Simulation summary

Calculations on spinel SnInCuS4 [Imma, orthorhombic] with HSE yield a calculated least direct gap of 1.49 eV. When SnInCuS4 (I-4) is measured, the band gap is 1.4 eV (nanostructure, UV-vis absorption).
Calculations on MnCa2O4 [I4_1/acd, tetragonal] with r²SCAN yield a calculated least direct gap of 1.49 eV.
Calculations on CaMgGe2O6 [C2/c] with HSE yield a calculated least direct gap of 5.29 eV.
Calculations on AgLaO2 [R-3m, rhombohedral] with B3LYP yield a calculated least direct gap of 4.81 eV, a density of 5.76 g/cm³ and an energy above competing phases of -43 meV/atom.
Calculations on Ge3As2Te6 [R-3m, rhombohedral] with HSE yield a calculated least direct gap of 0.51 eV.
With HSE, we obtain for Mg2SnGeN4 [Pmn21] a calculated least direct gap of 2.77 eV and a calculated band gap with spin-orbit coupling of 2.77 eV.
Calculations on Al6Sr2O11 [Pnnm, orthorhombic] with HSE yield a calculated least direct gap of 5.93 eV and a calculated band gap with spin-orbit coupling of 5.93 eV.
With HSE, we obtain for SnTi3O7 [P2_1/m, monoclinic] a calculated least direct gap of 2.70 eV and a calculated band gap with spin-orbit coupling of 2.53 eV.
With HSE06+D3, we obtain for Sn3Bi2Te6 [R-3m, rhombohedral] a calculated least direct gap of 0.36 eV, a calculated band gap with spin-orbit coupling of 0.00 eV, a density of 7.45 g/cm³ and an energy above competing phases of 0 meV/atom.
Calculations on ZnBaAsF [P4/nmm, tetragonal] with HSE yield a calculated least direct gap of 1.02 eV, a density of 5.69 g/cm³ and an energy above competing phases of -19 meV/atom.
With HSE, we obtain for ZnCu2GeTe4 [I-42m, tetragonal] a calculated least direct gap of 0.58 eV, a calculated band gap with spin-orbit coupling of 0.28 eV, a density of 5.86 g/cm³ and an energy above competing phases of -3 meV/atom. In the lab, ZnCu2GeTe4 (I-42m) shows a density of 6.067 g/cm³ (stannite, 300 K, X-ray).
Calculations on AlCdSbS [Pca2_1, orthorhombic] with HSE yield a calculated least direct gap of 1.86 eV and a calculated band gap with spin-orbit coupling of 1.74 eV.
Calculations on GaBiTe [Pnma, orthorhombic] with HSE yield a calculated least direct gap of 1.04 eV.
With HSE, we obtain for PdSrF4 [I4/mcm, tetragonal] a calculated least direct gap of 3.62 eV.
Calculations on ScAuBa2O4 [P4/mmm, tetragonal] with HSE yield a calculated least direct gap of 3.10 eV.
Calculations on In3SbS2 [Cc, monoclinic] with HSE yield a calculated least direct gap of 0.83 eV and a calculated band gap with spin-orbit coupling of 0.55 eV.
Calculations on K3SiTe3 [C2/m, monoclinic] with HSE yield a calculated least direct gap of 2.88 eV and a calculated band gap with spin-orbit coupling of 2.54 eV.
Calculations on HoTa3O9 [P21/m] with r²SCAN (remark: 4f levels left out) yield a calculated least direct gap of 4.07 eV.
Calculations on MoCa2O5 [C2, monoclinic] with HSE yield a calculated least direct gap of 4.49 eV and a calculated band gap with spin-orbit coupling of 4.36 eV.
With HSE, we obtain for ordered Ge0.5Si0.5S2 [I-4, tetragonal] a calculated least direct gap of 3.81 eV and a calculated band gap with spin-orbit coupling of 3.57 eV.
With HSE, we obtain for scheelite YLiF4 a calculated least direct gap of 10.42 eV. As measured, it has a band gap of 10.0 eV (scheelite).
With HSE06+D3, we obtain for PbSbO2I [I4mm] a calculated least direct gap of 2.73 eV, a calculated band gap with spin-orbit coupling of 1.99 eV, a density of 8.00 g/cm³ and an energy above competing phases of 70 meV/atom. As measured, PbSbO2I (alloy, I4/mmm) has a band gap of 2.48 eV (UV/Vis diffuse reflectance).
With HSE, we obtain for SnAl4Sb2Te [I-42m, tetragonal] a calculated least direct gap of 1.74 eV and a calculated band gap with spin-orbit coupling of 1.43 eV.
Calculations on Al2Ba3P4 [Pnma, orthorhombic] with HSE yield a calculated least direct gap of 2.00 eV and a calculated band gap with spin-orbit coupling of 2.00 eV.